Compound & Space group & System & Functional & Remark & Result & experimental value \\
\hline
CaSe4Sr3 & Cmmm & biaxial ε∥ = -0.8%, (001) plane & r2SCANh & - & calculated smallest direct gap 3.159 eV & - \\
HfN4Nb2Ta & C2/m & uniaxially strained by +2% along [100] & PBE & - & lattice constant a 10.61 Å; lattice constant b 3.122 Å; lattice constant c 5.451 Å; density 11.21 g/cm³; mean distance to the nearest neighbour 2.193 Å; shortest distance from N to its first shell of neighbours 2.165 Å & - \\
SnSi5C4Ge2 & P3m1 & +1.5% biaxial strain in the (10-10) plane & LDA & - & density of states within about 0.4 eV of the Fermi level 0.172 states/eV per atom & - \\
2H-MoTe2 & P63/mmc & +2% uniaxial strain along [11-20], other dimensions held & vdW-DF-cx & - & energy relative to the unstrained cell 4.008 meV/atom; uniaxial stress, positive in tension 2.458 GPa & - \\
BiGaAsSb & R3m & - & PBE & - & volume 26.2 Å³/atom & - \\
Cl2O2TiZn & Pmm2 & constrained to the CdTiO2Cl2 lattice & GW (G₀W₀@PBE) & - & calculated smallest direct gap 4.491 eV & - \\
STe3Ti2 & - & 2D sheet, -3% equibiaxial in-plane strain & PBEsol & doubtful & work function 4.87 eV & - \\
SSeZn2 & P3m1 & - & PBEsol & - & calculated band gap 1.47 eV & - \\
lithium metaarsenite (LiAsO2) & P4mm & - & MACE-MPA-0+D3(BJ) (machine-learned potential) & doubtful: it relaxed to a cell whose proportions differ from the given one's by over 8%; without LO-TO splitting & highest zone-center phonon 592 cm-1 & - \\
CdO2Sn & P2_1/m & - & r2SCAN & - & lattice constant a 5.109 Å; lattice constant b 3.521 Å; lattice constant c 7.779 Å; density 6.363 g/cm³; mean distance to the nearest neighbour 2.120 Å; β of the conventional cell 101.1 ° & - \\
Nb3Se7TeW & P3m1 & - & r2SCAN+D3(BJ) & doubtful & density of states within about 0.4 eV of the Fermi level 0.554 states/eV per atom & - \\
Mo2NbSi4Ti & Pmm2 & - & PET-MAD-S 1.6 (machine-learned potential) & - & shear modulus (Hill average) 74.16 GPa; Young's modulus (Hill average) 193.8 GPa; Poisson's ratio (Hill average) 0.306; longitudinal speed of sound in a polycrystal 6.550 km/s; transverse speed of sound in a polycrystal 3.460 km/s; elastic Debye temperature 467.9 K & - \\
vacancy-ordered double perovskite cesium platinum iodide & - & biaxial ε∥ = +2.4%, (111) plane & r2SCAN & - & calculated smallest direct gap 0.856 eV & unstrained Cs2PtI6 (Fm-3m): band gap = 1.3 eV (powder, experimental gap) \\
Y2Li2MgSn & P-6m2 & - & PBE & - & volume 24.4 Å³/atom & - \\
H2Pd2Th & P6/mmm & - & r2SCAN+rVV10 & - & formation energy -0.57 eV/atom & - \\
AlGa4InP6 & P3m1 & - & PBE & - & formation energy -0.40 eV/atom & - \\
Al7Ga6Ge4Mn4 & F-43m & - & PBE & - & magnetic moment 0.07 μB/atom & - \\
lanthanum aluminate (LaAlO3) & P6_3/mmc & - & HSEsol & - & calculated smallest direct gap 4.811 eV & LaAlO3 (perovskite, R-3c): band gap = 5.6 eV \\
Ti2MoN3 & P-3m1 & - & PET-MAD-S 1.6 (machine-learned potential) & - & formation energy -1.41 eV/atom & - \\
B2NP & Amm2 & - & rVV10 & - & calculated smallest direct gap 1.366 eV & - \\
KLaTi2O6 & Fm-3m & - & WC & doubtful: it includes the strain energy of another functional's geometry & energy relative to the Amm2 order 52.29 meV/atom & - \\
MnO20Sn9 & C2/m & - & r2SCAN & - & largest spin moment on one atom 2.940 μB & - \\
rutile (titanium dioxide) & - & uniaxially strained by +2% along [001] & LDA & - & volume 10.1 Å³/atom & unstrained TiO2 (P42/mnm): volume = 10.40 Å³/atom (diffraction) \\
tin diselenide (SnSe2) & - & 2D sheet & r2SCAN & - & ionization potential 6.28 eV & - \\